Calculated properties

According to DFT-HSE06, Al substituting for Mn in MnSe [I-4m2] (1 in 16) (remark: doubtful: the moment doesn't fit the electron count, so bands are partly filled on this k-mesh) has a theoretical widest gap near the Fermi level of 2.964 eV, a theoretical gap between filled and empty levels of 0.000 eV, a net spin moment of the cell of 4.75 μB and a largest spin moment on one atom of 4.446 μB. Measurements on undoped MnSe (NaCl type, Fm-3m) find a band gap of 2.5 eV.

According to DFT-HSE06, tin at the phosphorus position (Sn_P) (next to 3 Al and 1 In) in InAl7P2As6 [No. 160] (1 in 6) has a theoretical widest gap near the Fermi level of 1.741 eV and a theoretical gap between filled and empty levels of 0.000 eV.

According to DFT-HSE06, Hg3Zn5S4Te4 [No. 6] has a theoretical widest gap near the Fermi level of 0.330 eV and a theoretical gap between filled and empty levels of 0.330 eV.

At the evGW0@r²SCAN level, a neutral cadmium-on-mercury antisite defect (Cd_Hg) in Cd2HgSeTe2 [No. 8] (36-atom cell) shows a theoretical widest gap near the Fermi level of 0.779 eV and a theoretical gap between filled and empty levels of 0.779 eV.

According to DFT-HSE06, a neutral lead vacancy (V_Pb) in lead hafnate [No. 46] (30-atom cell) (remark: doubtful) has a theoretical widest gap near the Fermi level of 2.065 eV. Experimentally, undoped PbHfO3 (perovskite, Pbam) has a band gap of 3.4 eV (optical measurement).

At the DFT-PBEsol level, a neutral arsenic-on-zirconium antisite defect (As_Zr) in half-Heusler ZrIrAs (48-atom cell) shows a theoretical widest gap near the Fermi level of 0.412 eV and a theoretical gap between filled and empty levels of 0.000 eV.

According to DFT-r2SCAN, LaSbO4 [C2/c] has a theoretical widest gap near the Fermi level of 3.110 eV and a theoretical gap between filled and empty levels of 3.110 eV.

According to HISS, indium chromium manganese oxide (In2CrMnO6) [No. 1] has a theoretical widest gap near the Fermi level of 3.442 eV, a theoretical gap between filled and empty levels of 3.442 eV and a largest spin moment on one atom of 3.519 μB.